How well do first-principles methods describe szaibelyite (Mg2[B2O4(OH)](OH))?

Density: calculated: r2SCAN 2.76 g/cm³ | measured: 2.6 g/cm³ (szaibelyite); 2.69 g/cm³ (szaibelyite, printed as relative density)
Volume: calculated: r2SCAN 8.45 Å³/atom | measured: 8.50 Å³/atom (diffraction); 8.51 Å³/atom (diffraction)